Simulation summary

Q: What does r2SCANh give for RbSr3Cu11AuO16 (space group Imm2)?
A: The calculated E_gap is 0.76 eV.

Task: estimate the DFT-PBEsol result for ReK2O3 (space group Immm).
Answer: calculated E_gap 0.00 eV

Task: estimate the r2SCANh result for AgCaN (space group I4/mmm).
Answer: calculated E_gap 0.65 eV

Task: estimate the DD-r2SCANH with spin-orbit coupling result for NbO5As (space group P2_1/c).
Answer: calculated E_gap 5.65 eV

Q: What does DFT (r2SCAN) give for Sc3B5Sb (space group Cmcm)?
A: The calculated E_gap is 0.00 eV.

Q: What does GW (G0W0 from r2SCAN) give for B10O9N4 (space group P-6) (start: r²SCAN)?
A: The calculated E_gap is 7.20 eV.

Task: estimate the r2SCAN+rVV10 result for In31IrSb32 (space group C2).
Answer: calculated E_gap 0.00 eV

Task: estimate the hybrid DFT (HSE06) result for Ca4BaTe5 (space group C2/m).
Answer: calculated E_gap 2.22 eV

Q: What does hybrid DFT (HSE06) give for Al8CuLi7O16 (space group R-3m)?
A: The calculated E_gap is 4.81 eV.

Task: estimate the hybrid DFT (HSE06) result for Na2TeO2F4 (space group P4_2/mnm).
Answer: calculated E_gap 4.70 eV

Task: estimate the DFT (r2SCAN) result for Al3LiNa6Ge2O12 (space group Pc).
Answer: calculated E_gap 3.43 eV

Q: What does hybrid DFT (HSE06) give for ScS2 (space group C2/m)?
A: The calculated E_gap is 1.53 eV.

Task: estimate the hybrid DFT (HSE06) result for Hg2CaCl6 (space group P4_2/mnm).
Answer: calculated E_gap 2.82 eV

Q: What does hybrid DFT (HSE06) give for K2Pt3Ge4 (space group I4/mmm)?
A: The calculated E_gap is 0.00 eV.

Task: estimate the DFT (r2SCAN) result for Ni3Hf2Si5 (space group Ibam).
Answer: calculated E_gap 0.00 eV

Task: estimate the HSEsol result for KLi2NbS4 (space group I-42m).
Answer: calculated E_gap 3.04 eV

Q: What does hybrid DFT (HSE06) give for fergusonite lanthanum orthoniobate?
A: The calculated E_gap is 5.26 eV.
When it is measured, the optical gap is 4.35 eV (from a fit that allows for excitons, at an unstated temperature, by diffuse reflectance, on a powder).

Q: What does hybrid DFT (HSE06) give for Ag2Ga2SeS3 (space group C2)?
A: The calculated E_gap is 2.06 eV.

Q: What does r2SCAN+rVV10 give for LuGdRbCsO4 (space group P2/m)?
A: The calculated E_gap is 2.83 eV.

Task: estimate the hybrid DFT (HSE06) result for Mg3Bi2O6 (space group C2/m).
Answer: calculated E_gap 3.67 eV

Task: estimate the r2SCAN+rVV10 result for ilmenite-type magnesium metastannate (space group R-3).
Answer: calculated E_gap 3.54 eV
In experiments on MgSnO3 (phase not stated), the optical gap is 3.38 eV (film, direct allowed, spray-deposited from 1:1 Mg:Sn solution, annealed at 500 C, Tauc plot).

Q: What does DFT (r2SCAN) give for calcium difluoride (space group Pnma)?
A: The calculated E_gap is 8.73 eV.
When CaF2 (Fm-3m) is measured, the band gap is 12.6 eV.

Task: estimate the DFT (r2SCAN) result for Ca3Sr2SF8 (space group P-3m1).
Answer: calculated E_gap 4.07 eV

Q: What does hybrid DFT (HSE06) give for lanthanum orthovanadate (space group P2_1/c)?
A: The calculated E_gap is 5.15 eV.
In experiments on it, the band gap is 3.5 eV (monoclinic monazite, powder).

Task: estimate the DFT (r2SCAN) result for trivanadium heptaoxide (space group Pmmn).
Answer: calculated E_gap 0.55 eV

Q: What does hybrid DFT (HSE06) give for Si4Te5Se3 (space group P2_1/c)?
A: The calculated E_gap is 2.17 eV.

Q: What does hybrid DFT (HSE06) give for Ca6Zr7TcB14O42 (space group R-3)?
A: The calculated E_gap is 1.78 eV.

Task: estimate the r2SCAN+rVV10 result for Zr2Se3 (space group C2/m).
Answer: calculated E_gap 0.00 eV

Q: What does hybrid DFT (HSE06) give for LiCuAl2Se4 (space group Pc)?
A: The calculated E_gap is 3.10 eV.

Task: estimate the DFT (r2SCAN) result for NaSr2Co8Be3Si5 (space group P4/mmm).
Answer: calculated E_gap 0.00 eV

Task: estimate the G0W0 with spin-orbit coupling result for SnSr3Se2S2 (space group P3_1).
Answer: calculated E_gap 2.20 eV

Q: What does r2SCAN+rVV10 give for Rb2GeCl4 (space group Pnma) (spin-unpolarized)?
A: The calculated E_gap is 3.98 eV.